Compound  Symmetry  Case  Functional  Remark  Result  observed
trigonal NbGeCSi  P3m1  (11-20) surface, slab thickness = 5.5 Å  PBEsol  -  average nearest-neighbour interatomic distance 2.068 Å; slab thickness d between the centres of the outermost atoms 4.447 Å; minimum distance between any two atoms 1.883 Å  -
Al2InGa3As2N4  P1  -  PBEsol  -  ρ_calc 5.488 g/cc; average nearest-neighbour interatomic distance 2.038 Å; unit-cell edge length a 5.645 Å; unit-cell parameter b 5.941 Å; lattice parameter c 6.035 Å; average distance from As to its 4 nearest neighbors 2.445 Å  -
trigonal MoTaN2  P-3m1  neutral tantalum vacancy, calculated in a cell of 36 atoms  PBE  -  density of electronic states g(E) within roughly 0.4 eV on either side of the Fermi level 0.334 states/eV per atom  -
wurtzite zinc oxide  P63mc  (10-10) surface, slab thickness = 11.4 Å  PBEsol  -  conduction band minimum below the vacuum level 5.04 eV  electron affinity 4.6 eV ((10-10) face)
Cu2ThGe2  -  (100) thin film, thickness t ≈ 8 Å (ordered-cell indices), Au substitution at the outermost Cu sites  r²SCAN+SOC  doubtful  density of electronic states g(E) within roughly 0.2 eV on either side of the Fermi level 0.466 states/eV per atom  -
RuFe2  Fmmm  -  PBE  -  lowest Γ-point phonon frequency excluding acoustic modes (imaginary reported as negative) 73.31 cm^-1  -
trigonal AlGaN2  P3m1  (11-20) surface, slab thickness = 9.4 Å  PBE0@PBE  -  calculated bandgap energy 4.34 eV  -
hexagonal NbTaN2  P-6m2  -  PBE  -  density of electronic states g(E) within roughly 0.2 eV on either side of the Fermi level 0.185 states/eV per atom; ⟨vF⟩ 4.643 10⁵ m/s  -
rhombohedral MgCdO2  R-3m  (10-10) surface, slab thickness = 3.6 Å  HSE03  -  calculated smallest valence-to-conduction band gap at the same k-point 1.446 eV  -
SnSiO4  P-421m  (100) surface, 6.8 Å film  r²SCAN  -  conduction band minimum below the vacuum level 5.26 eV  -
PdSeS  Pca21  -  rev-vdW-DF2  -  bulk modulus K 46 GPa  -
tetragonal In3As2Sb  I-4m2  (1 0 0) surface, slab thickness = 6.6 Å  r²SCAN  -  specific surface energy 0.54 J/m2  -
hexagonal VNb4S8  P63/mmc  neutral interstitial sulfur, calculated in a cell of 26 atoms  PBE  -  density of electronic states g(E) within roughly 0.4 eV on either side of the Fermi level 0.238 states/eV per atom; DOS spin polarization near EF 47.06 %; total spin magnetic moment of the cell 2.44 Bohr magnetons; largest local magnetic moment (spin contribution) 1.956 Bohr magnetons  -
monoclinic TiZr2HfSe8  P2/m  -  r²SCAN+D3(BJ)  -  unit-cell edge length a 6.136 Å; unit-cell parameter b 3.721 Å; lattice parameter c 12.88 Å; ρ_calc 5.876 g/cc; average nearest-neighbour interatomic distance 2.625 Å; β (conventional cell) 90.04 degrees  -
Ge5C3  P-43m  -  GFN1-xTB (tight binding)  -  bulk modulus K 121 GPa  -
KLuS2  C2/m  Bi substituting for S, under -1.5% of biaxial strain in the (10-10) plane, 1 in 18  PBEsol  -  unit-cell edge length a 6.930 Å; unit-cell parameter b 3.850 Å; lattice parameter c 7.462 Å; ⟨dNN⟩ (dopant site, 3-fold coordination) 3.002 Å; relative change in mean atomic volume 1.462 %  -
orthorhombic nickel monoboride  Cmcm  (0 0 1) surface, slab thickness = 6.0 Å  PBEsol  doubtful: it includes the strain energy of another functional's geometry  specific surface energy 2.85 J/m2  -
monoclinic calcium metavanadate  C2/m  (1 1 0) surface, slab thickness = 10.3 Å  PBE  -  conduction band minimum below the vacuum level 4.81 eV  -
orthorhombic AgCa  Cmcm  (0 0 1) surface, slab thickness = 18.3 Å  r²SCAN  -  density of electronic states g(E) within roughly 0.2 eV on either side of the Fermi level 0.549 states/eV per atom  -
WMoB4  R3m  S substituting for B (site 2 of 4), 1 in 16  LDA  -  unit-cell edge length a 3.006 Å; lattice parameter c 20.95 Å; ⟨dNN⟩ (dopant site, 3-fold coordination) 2.040 Å; relative change in mean atomic volume 2.605 %  -
trigonal Li2ClBr  P3m1  neutral interstitial lithium, calculated in a cell of 36 atoms  PBEsol  -  largest displacement magnitude among host-lattice atoms 0.295 Å  -
monoclinic niobium diarsenide  C2/m  (1 0 0) surface, slab thickness = 16.3 Å  PBEsol  -  specific surface energy 1.66 J/m2  -
orthorhombic InAlSc4N6  Cmmm  neutral aluminum-on-scandium antisite defect (site 1 of 2), 24-atom host supercell, chemical potentials taken from the elemental phases  WC  doubtful: it includes the strain energy of another functional's geometry  defect formation enthalpy ΔHf 2.12 eV  -
cubic iron  Fm-3m  -  PBE  doubtful  density of electronic states g(E) within roughly 0.2 eV on either side of the Fermi level 1.605 states/eV per atom; ⟨vF⟩ 3.766 10⁵ m/s  -